DFT results

Q: What does PET-MAD-S 1.6 (machine-learned potential) give for Cd₂Pb₂Se₅Sn (P1̄) (3 GPa)?
A: The volume is 25.1 Å³ per atom.

Q: What does PBEsol give for BaScCuSe3 (Cmcm) (+1.5% uniaxial strain along [100])?
A: The volume is 23.4 Å³ per atom.

Task: estimate the PBEsol result for Mg₇S₂Se₂Te₃ (R3m) (-0.75% equibiaxial strain in (112̄0)).
Answer: volume 27.7 Å³ per atom

Q: What does SevenNet-0+D3(BJ) (machine-learned potential) give for Al₃InP₄S₁₂Se₄ (P1)?
A: The volume is 22.5 Å³ per atom.

Task: estimate the r2SCAN result for Ag₂GaInSe₄ (I4̄).
Answer: volume 27.9 Å³ per atom

Q: What does PET-MAD-S 1.6 (machine-learned potential) give for CuIrS₄ (P2/m)?
A: The volume is 17.8 Å³ per atom.

Q: What does PBEsol give for H-type La₂O₇Si₂ (under uniaxial strain of +0.75% in the [010] direction)?
A: The volume is 13.1 Å³ per atom.
Measurements on unstrained La2O7Si2 (P-1) find a volume of 13.17 Å³/atom (diffraction).

Task: estimate the SevenNet-0 (machine-learned potential) result for FePd₈ (I4/mmm).
Answer: volume 15.2 Å³ per atom

Task: estimate the r²SCAN+D3(BJ) result for CH₆BF₄N₃ (R3m).
Answer: volume 8.8 Å³ per atom
Experimentally, it has a volume of 9.73 Å³/atom (diffraction).

Q: What does PBEsol give for PtW₃ (Pm3̄n)?
A: The volume is 15.5 Å³ per atom.

Task: estimate the MACE-MPA-0+D3(BJ) (machine-learned potential) result for AsLiO₂ (P4/nmm).
Answer: volume 11.4 Å³ per atom

Task: estimate the WC result for CdMoF6 (R-3) (+0.8% biaxial strain in the (0001) plane).
Answer: volume 14.5 Å³ per atom

Task: estimate the PBEsol result for CrS (P63/mmc) (remark: not the ground state).
Answer: volume 13.4 Å³ per atom
When it is measured, the volume is 14.81 Å³/atom (diffraction).

Task: estimate the PET-OMat-S (machine-learned potential) result for BInP₂ (P3m1).
Answer: volume 18.1 Å³ per atom

Q: What does PBEsol give for Ag₂HgSeSiTe₃ (Cm) (Cm-ordered, unlike-pair fraction 50%)?
A: The volume is 29.3 Å³ per atom.

Task: estimate the SevenNet-l3i5 (machine-learned potential) result for BIn₃N₈Y₄ (P3m1).
Answer: volume 16.3 Å³ per atom

Task: estimate the MEAM (force field) result for Fe₂MnNi₈ (C2/m) (under uniaxial strain of +1.2% in the [100] direction).
Answer: volume 11.3 Å³ per atom

Q: What does r2SCAN give for Lu2Mo2C3 (C2/m) (-1.5% biaxial strain in the (001) plane)?
A: The volume is 13.8 Å³ per atom.

Q: What does PET-MAD-S 1.6 (machine-learned potential) give for CaRh3Ge2 (P6/mmm) (-3% uniaxial strain along [0001])?
A: The volume is 17.0 Å³ per atom.

Q: What does PET-MAD-S 1.6 (machine-learned potential) give for beta-Mn-type Al₂CMo₃?
A: The volume is 13.3 Å³ per atom.

Task: estimate the EAM (force field) result for Co₃FeNi₃ (I4mm).
Answer: volume 11.1 Å³ per atom

Q: What does PET-OMat-S (machine-learned potential) give for Cu6Fe2SnS8 (P-4m2) (-1.5% biaxial strain in the (001) plane) (remark: not the ground state)?
A: The volume is 17.7 Å³ per atom.
Experimentally, unstrained Cu6Fe2SnS8 (P-4m2) has a volume of 18.22 Å³/atom (diffraction).

Task: estimate the MACE-MPA-0 (machine-learned potential) result for CaGe₂Te₃ (Immm).
Answer: volume 29.5 Å³ per atom

Task: estimate the r2SCAN result for Pb₃S₂Te₃Zn₂ (Imm2).
Answer: volume 34.0 Å³ per atom

Task: estimate the EAM (force field) result for Al₅Co₂Pt (I4/mmm) (remark: doubtful: it relaxed to a cell whose proportions differ from the given one's by over 8%).
Answer: volume 14.6 Å³ per atom

Q: What does SG4 give for Li₇N₂₄Nb₁₂ (P1̄)?
A: The volume is 11.8 Å³ per atom.

Q: What does LDA give for AlCo₅ (P6̄2m)?
A: The volume is 10.4 Å³ per atom.

Q: What does r2SCAN give for Cu₃MoTi₄ (P4/mmm)?
A: The volume is 14.8 Å³ per atom.

Q: What does r2SCAN give for CuTaVO6 (P-1) (P-1 order with 33% unlike pairs) (remark: not the ground state)?
A: The volume is 11.7 Å³ per atom.

Task: estimate the PBEsol result for C₃Ga₂Hf₅ (R3̄m) (+0.8% equibiaxial strain in (101̄0)).
Answer: volume 15.4 Å³ per atom

Q: What does PBEsol give for Co₂Ni₈Rh (C2/m) (-1.6% equibiaxial strain in (010))?
A: The volume is 10.6 Å³ per atom.

Q: What does PBEsol give for Hf₂O₈TiV (Pmm2) (under uniaxial strain of -0.8% in the [010] direction)?
A: The volume is 12.3 Å³ per atom.